First-principles data

formula, space group, functional, volume [Å³ per atom], lab value
trigonal MoSn2S3Se3, "P3m1, No. 156", rev-vdW-DF2, 22.6, -
monoclinic SiC, "Cm, No. 8", AM05, 10.5, "SiC (24-layer polytype, R3m): volume 10.37 Å³/atom (diffraction)"